First-principles data

Q: What does r2SCAN+D3(BJ) give for monoclinic ZrNbSe4 (P2/m, #10)?
A: The unit-cell edge length a is 6.186 angstrom, the b-axis lattice constant is 3.617 angstrom, the c-axis lattice parameter is 6.298 angstrom, the ρ_calc is 5.892 g/cc, the mean nearest-neighbor separation is 2.623 angstrom and the conventional unit cell angle β is 90.14 deg.

Task: estimate the r2SCAN meta-GGA result for tetragonal B2PAs (P-4m2, #115).
Answer: unit-cell edge length a 3.292 angstrom, c-axis lattice parameter 4.662 angstrom, ρ_calc 4.190 g/cc, mean nearest-neighbor separation 2.000 angstrom, shortest center-to-vertex distance in the As coordination polyhedron 2.052 angstrom and maximum first-shell As–neighbour separation r_max 2.052 angstrom

Task: estimate the HSE06+D3 result for orthorhombic YSeI (Pmmn, #59).
Answer: unit-cell edge length a 4.226 angstrom, b-axis lattice constant 5.612 angstrom, c-axis lattice parameter 9.191 angstrom, ρ_calc 4.492 g/cc, mean nearest-neighbor separation 2.895 angstrom and shortest center-to-vertex distance in the I coordination polyhedron 3.027 angstrom

Q: What does r2SCAN meta-GGA give for hexagonal Zn4InGaO7 (P63/mmc, #194) (+2% uniaxial strain along [1-100])?
A: The unit-cell edge length a is 3.321 angstrom, the c-axis lattice parameter is 32.67 angstrom, the ρ_calc is 6.026 g/cc, the mean nearest-neighbor separation is 1.969 angstrom, the shortest center-to-vertex distance in the Zn coordination polyhedron is 1.957 angstrom and the maximum first-shell Zn–neighbour separation r_max is 1.999 angstrom.
In experiments on unstrained Zn4InGaO7 (P63/mmc), a = 3.285, c = 32.906 Å (single crystal, single-crystal XRD).

Q: What does r2SCAN meta-GGA give for In4N2PAs (I-4) (+1.5% biaxial strain in the (001) plane)?
A: The unit-cell edge length a is 5.612 angstrom, the c-axis lattice parameter is 10.54 angstrom, the ρ_calc is 5.932 g/cc, the mean nearest-neighbor separation is 2.298 angstrom, the shortest center-to-vertex distance in the In coordination polyhedron is 2.199 angstrom and the maximum first-shell In–neighbour separation r_max is 2.205 angstrom.

Task: estimate the r2SCAN meta-GGA result for 2H-SiC (P63mc).
Answer: unit-cell edge length a 3.075 angstrom, c-axis lattice parameter 5.048 angstrom, ρ_calc 3.220 g/cc, mean nearest-neighbor separation 1.883 angstrom, shortest center-to-vertex distance in the Si coordination polyhedron 1.883 angstrom and maximum first-shell Si–neighbour separation r_max 1.897 angstrom
In experiments on it, a = 3.08, c = 5.05 Å (2H (wurtzite)) and the density is 3.18 g/cm³ (α (2H), single crystal, whiskers).

Q: What does r2SCAN meta-GGA give for monoclinic RbCdClBr2 (P21/m, #11) (-0.75% biaxial strain in the (001) plane)?
A: The unit-cell edge length a is 8.607 angstrom, the b-axis lattice constant is 4.233 angstrom, the c-axis lattice parameter is 9.030 angstrom, the ρ_calc is 4.034 g/cc, the mean nearest-neighbor separation is 2.760 angstrom and the shortest center-to-vertex distance in the Br coordination polyhedron is 2.789 angstrom.

Q: What does r2SCAN+rVV10 give for trigonal SnBi4S7 (P-3m1, #164)?
A: The unit-cell edge length a is 4.027 angstrom, the c-axis lattice parameter is 22.06 angstrom, the ρ_calc is 6.319 g/cc and the mean nearest-neighbor separation is 2.784 angstrom.

Q: What does r2SCAN meta-GGA give for hexagonal WH (P63/mmc, #194) (-4.5% biaxial strain in the (0001) plane)?
A: The unit-cell edge length a is 2.796 angstrom, the c-axis lattice parameter is 4.900 angstrom, the ρ_calc is 18.50 g/cc, the mean nearest-neighbor separation is 2.027 angstrom, the shortest center-to-vertex distance in the W coordination polyhedron is 2.027 angstrom and the maximum first-shell W–neighbour separation r_max is 2.027 angstrom.

Q: What does HSE06 hybrid DFT give for rhombohedral CsNa2Au3Bi2 (R-3m, #166)?
A: The unit-cell edge length a is 5.940 angstrom, the c-axis lattice parameter is 24.42 angstrom, the ρ_calc is 7.928 g/cc, the mean nearest-neighbor separation is 3.040 angstrom and the mean nearest-neighbour (NN) distance of sodium for a coordination number of 14 is 3.638 angstrom.

Q: What does r2SCAN+D3(BJ) give for SbSeCl (Cmc21)?
A: The unit-cell edge length a is 3.982 angstrom, the b-axis lattice constant is 6.894 angstrom, the c-axis lattice parameter is 12.28 angstrom, the ρ_calc is 4.656 g/cc, the mean nearest-neighbor separation is 2.805 angstrom and the mean nearest-neighbour (NN) distance of chlorine for a coordination number of 3 is 2.883 angstrom.

Q: What does r2SCAN meta-GGA give for MgRh2Si (Fm-3m)?
A: The unit-cell edge length a is 5.952 angstrom, the ρ_calc is 8.135 g/cc and the mean nearest-neighbor separation is 2.577 angstrom.